Calculated properties

- orthorhombic SrGa$_{2}$S$_{2}$Se$_{2}$ (space group Cccm): PET-MAD-S 1.6+D3(BJ) (machine-learned potential) E$_{form}$ -1.3 eV/atom
- orthorhombic Hf$_{2}$CrN$_{3}$ (space group Immm), -0.75% (001) biaxial strain: r2SCAN+rVV10 magnetic moment per atom 0.4 μB per atom
- tetragonal CdInAlTe$_{4}$ (space group I-4), fixed ZnInAlTe$_{4}$ cell: SCAN calculated lowest direct band-gap energy E$_{dir}$ 1.557 eV
- SnZn3Se4 (space group R3m): PBEsol average electron effective mass 0.56 m₀
- tetragonal GaAl$_{4}$N$_{5}$ (space group I-4), at 5 GPa: r2SCAN (remark: without LO-TO splitting) maximum zone-center phonon frequency (no LO-TO splitting) 764 cm⁻¹
- TiIrCu (space group Cmcm), on the lattice of ZrIrCu: r2SCAN frequency of the lowest Γ-point optical mode (negative values denote imaginary frequencies) 61.53 cm⁻¹
- rhombohedral KCd$_{2}$BO$_{3}$BrCl (space group R3), fixed RbCd$_{2}$BO$_{3}$BrCl cell: HSE06 average nearest-neighbor distance 2.032 Å, mean distance d$_{avg}$ of the 6 nearest atoms from the K site 3.413 Å
- trigonal KCdSbCl$_{6}$ (space group P312), -1% (0001) biaxial strain: optPBE-vdW cell volume per atom 31 A^3/atom
- Nb3W5 (space group Cmmm): HISS DOS near E$_{F}$ (about ±0.2 eV) 0.443 states/eV per atom
- tetragonal Pd$_{2}$AuIn (space group P4/mmm): HSE06 (remark: without LO-TO splitting) maximum zone-center phonon frequency (no LO-TO splitting) 179 cm⁻¹
- monoclinic Na$_{2}$ScAsS$_{4}$ (space group P2/m): HSE06 frequency of the lowest Γ-point optical mode (negative values denote imaginary frequencies) -118.6 cm⁻¹
- cubic V$_{6}$SnGe (space group Pm-3): PBEsol+DMFT largest lasting magnetic moment of any d shell in the paramagnetic regime 0.351 Bohr magnetons, max. d-shell μ$_{inst}$ 1.922 Bohr magnetons, mass enhancement m*/m 1.363
- orthorhombic Ir$_{6}$Cd$_{3}$AlGa$_{2}$ (space group Cmmm): MS-B86bl (remark: doubtful: it includes the strain energy of another functional's geometry) energy of mixing ΔE$_{mix}$ (reference states: Ir$_{2}$CdAl and Ir$_{2}$CdGa, both in space group P4/mmm) 0.560 meV atom⁻¹
- tetragonal lithium gallium disulfide (space group P-4m2): PET-MAD-S 1.6+D3(BJ) (machine-learned potential) (remark: without LO-TO splitting) maximum zone-center phonon frequency (no LO-TO splitting) 421 cm⁻¹
- BaLa2ZrO6 (space group R3): HSE06 cell volume per atom 17 A^3/atom
- trigonal Y$_{2}$CuAl$_{3}$ (space group P3m1): MACE-MPA-0 (machine-learned potential) (remark: without LO-TO splitting) maximum zone-center phonon frequency (no LO-TO splitting) 347 cm⁻¹
- GaAl2PSb2 (space group P3m1): HSE06 calculated electronic band gap 0.2 eV
- rhombohedral Cd$_{2}$Sc$_{3}$InO$_{8}$ (space group R-3m): LDA E$_{form}$ -2.8 eV/atom
- TlTaF6 (space group R-3m): PBEsol (remark: without LO-TO splitting) maximum zone-center phonon frequency (no LO-TO splitting) 678 cm⁻¹
- trigonal NiCo$_{2}$Sn$_{2}$ (space group P3m1): PBEsol cell volume per atom 15 A^3/atom
- tetragonal Zr$_{4}$MoAl$_{3}$ (space group I4/mmm): r2SCAN 300 K lattice-scattering resistivity in the basal plane 65.95 micro-ohm cm, phonon resistivity ρ$_{ph}$ parallel to c at T = 300 K 92.77 micro-ohm cm, dimensionless electron–phonon coupling λ$_{el}$-ph 0.534, electronic MFP λ$_{e}$ (T = 300 K) 3.100 nm
- orthorhombic InAl$_{4}$Sb$_{5}$ (space group Imm2), +1.5% (001) biaxial strain: r2SCANh calculated lowest direct band-gap energy E$_{dir}$ 1.761 eV
- rhombohedral zinc fluorozirconate (space group R-3), [0001] axis strained uniaxially by -0.8%: PBEsol energy relative to the unstrained structure 0.154 meV atom⁻¹, applied uniaxial stress (σ > 0 for tension) -0.378 GPa
- rhombohedral Ga$_{3}$AlAs$_{2}$Sb$_{2}$ (space group R3m): PBEsol frequency of the lowest Γ-point optical mode (negative values denote imaginary frequencies) 38.33 cm⁻¹
- monoclinic Sr$_{5}$MgO$_{6}$ (space group C2/m): PET-MAD-S 1.6 (machine-learned potential) cell volume per atom 16 A^3/atom
- wurtzite cadmium(II) selenide, [11-20] axis strained uniaxially by -2.25%: SOGGA cell volume per atom 28 A^3/atom [observed: unstrained CdSe (P63mc): volume 28.05 Å³/atom (diffraction)]
- rhombohedral Pb$_{4}$PtS$_{4}$Se (space group R-3m): rev-vdW-DF2 calculated electronic band gap 0.0 eV
- monoclinic Cs$_{4}$SiGeS$_{6}$ (space group Cm), at 2 GPa: HSE06 calculated lowest direct band-gap energy E$_{dir}$ 3.781 eV
- monoclinic YCuSnSe$_{2}$S (space group Cc), -1.2% (100) biaxial strain: HLE16 calculated lowest direct band-gap energy E$_{dir}$ 2.160 eV
- tetragonal AuPt$_{2}$Zn (space group I-4m2), -3% (001) biaxial strain: vdW-DF3-opt1 DOS near E$_{F}$ (about ±0.2 eV) 0.687 states/eV per atom, ⟨v$_{F}$⟩ 4.086 10⁵ m/s, energy relative to the unstrained structure 14.53 meV atom⁻¹, average in-plane stress (tensile positive) -4.921 GPa
- Au2Ga2Se3Te (space group R3m): r2SCAN+D4 (remark: doubtful: it includes the strain energy of another functional's geometry) E$_{form}$ -0.1 eV/atom
- rhombohedral CaIn$_{2}$SnO$_{6}$ (space group R3): LDA (VWN) calculated lowest direct band-gap energy E$_{dir}$ 1.873 eV